Computed values

crystal  symmetry  case  observed  functional  remark  result
MgZnIn4O8  F-43m  at 9 GPa  -  LAK  -  computed bandgap energy 2.60 eV
HfSiO4  C2  -  -  PBE  -  computed smallest direct gap 4.531 eV
TaVCN  Pmm2  at 4 GPa  -  PBEsol  -  electronic DOS in a window of about ±0.2 eV centered on the Fermi energy 0.715 states/eV per atom; mean carrier speed at the Fermi energy 2.708 10⁵ m/s
TaNbCr3Mn  R3m  -  -  LDA  doubtful: it includes the strain energy of another functional's geometry  E_f -0.07 eV per atom
ordered WS1.5Se0.5  -  2D slab, on the lattice of Ti2S3Se  -  PBEsol  doubtful  E_vac − E_CBM 4.27 eV
KBiO2  R-3m  -  -  PBE+D4  without LO-TO splitting  highest phonon wavenumber at q = 0 (without LO–TO splitting) 395 cm^-1
RuO2  P42/mnm  -  volume 10.46 Å³/atom (diffraction)  PET-OMat-S (machine-learned potential)  -  atomic volume 10.6 Å³/atom
rock salt LiF  -  -  bulk modulus 65 GPa (isothermal, static compression)  PBE+D4  -  compression modulus 71 GPa
HfZr  Cmmm  at 4.5 GPa  -  PBE  -  a 3.159 Å; b-axis lattice constant 5.229 Å; cell parameter along the c axis 5.243 Å; volumetric mass density 10.34 g/cm3; mean nearest-neighbour (NN) spacing 3.055 Å; minimum first-shell coordination distance d_min of Hf 3.055 Å
anatase TiO2  I41/amd  +2% biaxial strain in the (001) plane, other dimensions held  unstrained TiO2 (anatase, I41/amd): electronic permittivity 6.25 (at 600 nm), refractive index 2.56 (single crystal, at 589 nm, natural mineral), size of the birefringence 0.0732 (at 589 nm, 298 K)  PBEsol+D3(BJ)  -  lowest zone-center optical phonon frequency (negative if imaginary) 84.04 cm^-1; mean high-frequency relative permittivity 6.722; long-wavelength index of refraction (isotropic average) 2.593; optical birefringence (extraordinary minus ordinary) -0.087
CaBe2Ge2-type SrPt2As2  -  -0.75% uniaxial strain along [100]  -  PET-MAD-S 1.6 (machine-learned potential)  -  atomic volume 20.0 Å³/atom
ordered PbHf0.5Ti0.5O3  R3m  -  -  PBE  -  m_e* 1.24 mₑ
wurtzite InAs  -  -4.5% biaxial strain in the (0001) plane, other dimensions held  -  GFN1-xTB (tight binding)  -  energy relative to the unstrained structure 46.19 meV/atom; average in-plane stress (σ_xx + σ_yy)/2 (tensile > 0) -6.429 GPa
TiW2NbO8  Pmmm  +3% uniaxial strain along [010]  -  PBE  -  electronic DOS in a window of about ±0.4 eV centered on the Fermi energy 0.472 states/eV per atom; energy relative to the unstrained structure 14.34 meV/atom; uniaxial stress (tension positive) 13.56 GPa
hcp Al  -  -1% biaxial strain in the (0001) plane  -  PBE  doubtful  energy relative to the unstrained structure 0.804 meV/atom
ordered CdSe0.25Te0.75  Cm  Cm order with 46% unlike pairs  -  bond-order (force field)  -  total energy with respect to the Cm configuration with 42% unlike-atom pairs -2.217 meV/atom